Simulation summary

Q: What does r2SCAN give for In10PN (space group P2/m) (remark: doubtful: the cells may differ in a second way, such as a distortion that only some of them made, so their differences needn't come from the stated change; without LO-TO splitting)?
A: The highest-frequency Γ mode without LO–TO splitting is 356 1/cm.

Task: estimate the PET-OMAD-S (machine-learned potential) result for silver indium selenide (space group R-3m) (+1.5% strain applied along the [1-100] axis) (remark: without LO-TO splitting).
Answer: highest-frequency Γ mode without LO–TO splitting 156 1/cm
As measured, unstrained AgInSe2 (I-42d) has a highest zone-centre phonon of 219 cm⁻¹ (single crystal, polarised far-infrared reflectivity at room temperature).

Q: What does PET-OMAD-S (machine-learned potential) give for SnSi5 (space group I-4m2) (remark: without LO-TO splitting)?
A: The highest-frequency Γ mode without LO–TO splitting is 472 1/cm.

Q: What does MACE-MPA-0 (machine-learned potential) give for L12 MnPt3 (space group Pm-3m) (+2% biaxial strain in the (111) plane) (remark: without LO-TO splitting)?
A: The highest-frequency Γ mode without LO–TO splitting is 188 1/cm.

Q: What does r2SCAN give for Ga2AlBSb4 (space group P3m1) (-2% biaxial strain in the (0001) plane) (remark: without LO-TO splitting)?
A: The highest-frequency Γ mode without LO–TO splitting is 535 1/cm.

Q: What does PBEsol give for CaSr2Sb2 (space group P-3m1) (remark: without LO-TO splitting)?
A: The highest-frequency Γ mode without LO–TO splitting is 143 1/cm.

Q: What does HSE06 give for V3PdN (space group Pm-3m) (remark: without LO-TO splitting)?
A: The highest-frequency Γ mode without LO–TO splitting is 745 1/cm.

Task: estimate the HSE06 result for indium tantalate (space group I4_1/a) (remark: without LO-TO splitting).
Answer: highest-frequency Γ mode without LO–TO splitting 812 1/cm
When InTaO4 (P2/c) is measured, the highest zone-centre phonon is 829 cm⁻¹ (powder, Raman scattering).

Task: estimate the MACE-MPA-0 (machine-learned potential) result for LuMn2Sb2 (space group P-3m1) (remark: without LO-TO splitting).
Answer: highest-frequency Γ mode without LO–TO splitting 170 1/cm

Q: What does HSEsol give for ScInW2N6 (space group Pm) (-1% isotropic strain within the (100) plane) (remark: without LO-TO splitting)?
A: The highest-frequency Γ mode without LO–TO splitting is 1021 1/cm.

Q: What does HISS give for YNiCu (space group P-6m2) (remark: without LO-TO splitting)?
A: The highest-frequency Γ mode without LO–TO splitting is 229 1/cm.

Q: What does r2SCAN give for YRhF6 (space group R-3) (remark: without LO-TO splitting)?
A: The highest-frequency Γ mode without LO–TO splitting is 608 1/cm.

Task: estimate the HSE06 result for ZrNbN2 (space group P4/mmm) (shear strain of +3.38% between the [110] and [001] directions) (remark: without LO-TO splitting).
Answer: highest-frequency Γ mode without LO–TO splitting 538 1/cm

Task: estimate the r2SCAN result for GeCu2O4 (space group Fddd) (+2% biaxial strain in the (110) plane, other dimensions held) (remark: without LO-TO splitting).
Answer: highest-frequency Γ mode without LO–TO splitting 757 1/cm

Task: estimate the HSE06 result for Ge2Sn4SiC (space group Amm2) (+1.6% strain applied along the [100] axis) (remark: without LO-TO splitting).
Answer: highest-frequency Γ mode without LO–TO splitting 516 1/cm

Task: estimate the r2SCAN result for Zr4GaN3 (space group Pm-3m) (remark: without LO-TO splitting).
Answer: highest-frequency Γ mode without LO–TO splitting 413 1/cm

Task: estimate the SevenNet-l3i5 (machine-learned potential) result for Mg2LaAs2 (space group P-3m1) (remark: without LO-TO splitting).
Answer: highest-frequency Γ mode without LO–TO splitting 230 1/cm

Task: estimate the r2SCAN result for Co2PdPt5 (space group I4/mmm) (+2.4% strain along [001], no Poisson relaxation) (remark: without LO-TO splitting).
Answer: highest-frequency Γ mode without LO–TO splitting 222 1/cm

Q: What does r2SCAN give for 10H-zinc sulfide (space group P6_3mc) (-2.4% isotropic strain within the (0001) plane) (remark: without LO-TO splitting)?
A: The highest-frequency Γ mode without LO–TO splitting is 354 1/cm.
In the lab, unstrained ZnS (F-43m) shows a highest zone-centre phonon of 277.5 cm⁻¹ (16 K, Raman scattering).

Task: estimate the r2SCAN result for Sn2ClF5 (space group I4mm) (remark: without LO-TO splitting).
Answer: highest-frequency Γ mode without LO–TO splitting 545 1/cm

Task: estimate the r2SCAN result for Rb2ZnGeSe4 (space group I-42m) (remark: without LO-TO splitting).
Answer: highest-frequency Γ mode without LO–TO splitting 282 1/cm

Q: What does optB88-vdW give for CdAlSbSe (space group R3m) (remark: without LO-TO splitting)?
A: The highest-frequency Γ mode without LO–TO splitting is 329 1/cm.

Q: What does PBEsol give for Nb2Ta (space group C2/m) (+0.5% strain applied along the [100] axis) (remark: doubtful: it relaxed to a cell whose proportions differ from the given one's by over 8%; without LO-TO splitting)?
A: The highest-frequency Γ mode without LO–TO splitting is 196 1/cm.

Q: What does PBEsol give for Ta2FeCoPt4 (space group Cmmm) (keeping the Ta2FeCoNi4 lattice) (remark: without LO-TO splitting)?
A: The highest-frequency Γ mode without LO–TO splitting is 333 1/cm.

Task: estimate the HSE06 result for Nb5Ga (space group P2/m) (remark: without LO-TO splitting).
Answer: highest-frequency Γ mode without LO–TO splitting 243 1/cm

Q: What does r2SCAN give for PdIn (space group Pm-3m) (+2.25% strain along [111], no Poisson relaxation) (remark: without LO-TO splitting)?
A: The highest-frequency Γ mode without LO–TO splitting is 137 1/cm.

Task: estimate the PBEsol result for Al2BAs3 (space group I-4m2) (remark: without LO-TO splitting).
Answer: highest-frequency Γ mode without LO–TO splitting 580 1/cm

Task: estimate the vdW-DF-cx result for In2SrF4 (space group I4/mmm) (remark: without LO-TO splitting).
Answer: highest-frequency Γ mode without LO–TO splitting 343 1/cm

Task: estimate the LDA result for CdGe2Br6 (space group C2/m) (remark: without LO-TO splitting).
Answer: highest-frequency Γ mode without LO–TO splitting 203 1/cm

Q: What does PET-MAD-S 1.6 (machine-learned potential) give for Mg4CuGa (space group I422) (+1.5% biaxial strain in the (100) plane) (remark: without LO-TO splitting)?
A: The highest-frequency Γ mode without LO–TO splitting is 268 1/cm.

Q: What does PBEsol give for ordered Ga0.75Al0.25As (space group Pmm2) (remark: without LO-TO splitting)?
A: The highest-frequency Γ mode without LO–TO splitting is 362 1/cm.

Task: estimate the LDA result for CuSnAs2 (space group I-42d) (remark: without LO-TO splitting).
Answer: highest-frequency Γ mode without LO–TO splitting 255 1/cm